- orthorhombic YSc3Sb4 in Cmmm: PBEsol theoretical Eg 0.0 eV
- triclinic K2In2IBr5 in P1: LDA (remark: doubtful) electron effective mass 0.49 mₑ
- Ta5W4Ru in P4/mmm, (110) surface, 4.5 Å film: HSE06 (remark: doubtful: it includes the strain energy of another functional's geometry) surface energy per unit area 3.2 J m-2
- ScAgCuIn in F-43m: HSE06 (remark: doubtful: it includes the strain energy of another functional's geometry) ΔEf -0.3 eV/atom
- orthorhombic Ba3SiCl2 in Immm, (100) slab, 4.7 Å film: HSE06 theoretical Eg 0.5 eV
- SrCaNF in R3m: r2SCAN theoretical widest band gap in the vicinity of the Fermi level 2.201 eV, theoretical E_LUMO − E_HOMO 2.201 eV
- hexagonal MoNi5 in P-62m, (10-10) slab, 15.1 Å film: mBEEF (remark: doubtful: it includes the strain energy of another functional's geometry) surface energy per unit area 2.4 J m-2
- orthorhombic HfNb2IrO8 in Cmmm, (100) slab, 10.2 Å film: PBEsol workfunction 5.4 eV
- MgPdGa, (10-10)-oriented film, about 8 Å thick (on the ordered crystal's own axes), with In for the outermost Ga: PBEsol theoretical Eg 0.0 eV
- BaPdS2, (110)-oriented film, about 11 Å thick, with Pb for the outermost Ba: WC electron affinity (EA) 4.1 eV
- orthorhombic In4AlPSb4 in Imm2, (100) slab, 4.4 Å film: HSE06 theoretical minimum direct band gap 1.873 eV
- ScIn4N5, (100)-oriented film, about 7 Å thick ({310} on the underlying cubic axes), with Ga for the outermost In: HSE06 E_vac − E_VBM 5.4 eV
- Nb2GaC MAX phase in P6_3/mmc: PBEsol+DMFT long-time d-shell moment in the paramagnet (maximum over sites) 0.060 μ_B, largest instantaneous d-shell magnetic moment 1.696 μ_B, quasiparticle mass enhancement 1/Z 1.078
- hexagonal CoIn8 in P-62m, (10-10) slab, 13.5 Å film: LDA (remark: doubtful: it includes the strain energy of another functional's geometry) surface energy per unit area 0.7 J m-2
- rhombohedral Y8BTe4Se3 in R-3m, Te-site S (site 1 of 2), 1 in 8: PBEsol substitutional energy -0.1 eV
- TiSn3S8 in P2/m: HSE06+D3 lattice parameter along the a axis 6.029 angstrom, b-axis length 3.583 angstrom, lattice parameter c 12.52 angstrom, crystal density 4.057 g/cm^3, mean NN distance 2.502 angstrom, ∠(a, c) of the conventional cell 90.65 deg
- trigonal In2GaSe2S in P3m1, Se-site P (site 2 of 4), 1 in 16: r²SCAN+D3(BJ) substitutional energy 2.1 eV
- SrCaAu2Zn2 in P-3m1: LDA density of states N(E) averaged over approximately EF ± 0.2 eV 0.552 states/eV per atom
- Y3Au4Ga2 in C2/m: HSE06 theoretical Eg 0.0 eV
- Fe6Co5Ni, (10-10)-oriented film, about 10 Å thick ({211} on the underlying cubic axes): r2SCAN net magnetic moment μ 2.3 μ_B/atom
- rhombohedral CoPt3Se8 in R-3m, ultrathin sheet, 1 layer: rVV10 density of states N(E) averaged over approximately EF ± 0.2 eV 0.895 states/eV per atom
- InGa3Se4, ultrathin sheet: PBEsol+D3(BJ) (remark: doubtful) E_vac − E_VBM 5.9 eV
- SnGe2Si9 in Cm, Ga substituting for Sn, 1 in 4: HSE06 theoretical E_LUMO − E_HOMO 0.000 eV
- cubic FeCoGaSi in F-43m, neutral Ga-on-Fe antisite, 32-atom cell, from the pure elements: MS1 (remark: doubtful: it includes the strain energy of another functional's geometry) defect formation enthalpy ΔHf 2.8 eV
- Hf2Zr3S7Se3 in Cm, sheet, 1 layer: HSE06+D3 electron affinity (EA) 5.0 eV
- BaCoSi2, (100)-oriented film, about 10 Å thick (on the ordered crystal's own axes), with Sr for the outermost Ba: AM05 theoretical Eg 0.0 eV
- Sc2Pd2Sn in R-3m: r²SCAN+SOC ΔEf -0.9 eV/atom
- tetragonal NiAl2O4 in I4_1/amd, Ni-site Hf, 1 in 4: HSE06 net spin magnetic moment per cell 4 μ_B, maximum atom-resolved spin moment 1.451 μ_B
- monoclinic Mg2Pd3As2 in C2/m, (010) slab, 9.2 Å film: MACE-MPA-0 (machine-learned potential) surface energy per unit area 1.0 J m-2
- rhombohedral CdCl2 in R-3m, ultrathin sheet, 3 layers: HSE06@PBE theoretical Eg 5.0 eV [measured: bulk CdCl2 (R-3m): band gap = 6.4 eV (single crystal, near-normal-incidence reflectance)]
- tetragonal Sc2PdAu in P4/mmm, (110) slab, 7.0 Å film: r2SCAN density of states N(E) averaged over approximately EF ± 0.2 eV 0.699 states/eV per atom
- tetragonal ScAsS in P4/nmm, (100) slab, 5.5 Å film: PBEsol workfunction 4.9 eV